Calculated properties

Q: What does GGA-PBEsol give for cubic MgMnRh₂ [Fm3̄m, cubic] (remark: not the ground state)?
A: The Debye temperature (elastic) is 381.1 K.

Q: What does HSE06 give for monoclinic In₂Se₃S₂ [Cm, monoclinic]?
A: The Debye temperature (elastic) is 201.4 K.

Q: What does r²SCAN give for Cd4BeS5 [I-4m2]?
A: The Debye temperature (elastic) is 256.2 K.

Task: estimate the EAM (force field) result for Mo2Co3Al [P63/mmc].
Answer: Debye temperature (elastic) 336.7 K

Q: What does r²SCAN give for Cu7Ag [Fm-3m] (on the lattice of Pd7Ag) (remark: doubtful)?
A: The Debye temperature (elastic) is 245.9 K.

Task: estimate the LDA result for tetragonal Ti₂Au₂AlTl [P4̄m2, tetragonal].
Answer: Debye temperature (elastic) 272.1 K

Q: What does HSE06 give for orthorhombic HfIrSi [Pnma, orthorhombic]?
A: The Debye temperature (elastic) is 394.5 K.
Experiment gives it a Debye temperature of 325 K (polycrystal, calorimetric, T³ term of the normal-state heat capacity below 5 K).

Task: estimate the GGA-PBEsol result for orthorhombic SrIrPd [Imma, orthorhombic].
Answer: Debye temperature (elastic) 279.3 K

Task: estimate the HSE12 result for tetragonal MgAgP [P4/nmm, tetragonal].
Answer: Debye temperature (elastic) 353.2 K

Task: estimate the r²SCAN result for orthorhombic TaWIrCo₅ [Amm2, orthorhombic].
Answer: Debye temperature (elastic) 465.1 K

Q: What does GGA-PBEsol give for monoclinic Mg₃Y₄Co₂ [P2/m, monoclinic]?
A: The Debye temperature (elastic) is 275.5 K.

Q: What does GGA-PBEsol give for orthorhombic La₂YBiO₄Te₂ [Amm2, orthorhombic]?
A: The Debye temperature (elastic) is 268.4 K.

Q: What does r²SCAN give for ScSb2O4Cl [P4/mmm]?
A: The Debye temperature (elastic) is 419.4 K.

Task: estimate the GGA-PBEsol result for monoclinic Nb₂Au [C2/m, monoclinic].
Answer: Debye temperature (elastic) 279.4 K

Q: What does BEEF-vdW give for rhombohedral LiYbSe₂ [R3̄m, rhombohedral]?
A: The Debye temperature (elastic) is 246.4 K.

Task: estimate the MACE-MPA-0 (machine-learned potential) result for BaBi2 [Fd-3m].
Answer: Debye temperature (elastic) 78.38 K